MgZn3O4 [Cm] was studied in DD-r²SCANH with spin-orbit coupling, where its calculated band gap equals 4.24 eV. In the lab, MgZn3O4 (alloy, P63mc) shows a band gap of 3.83 eV (film, optical absorption).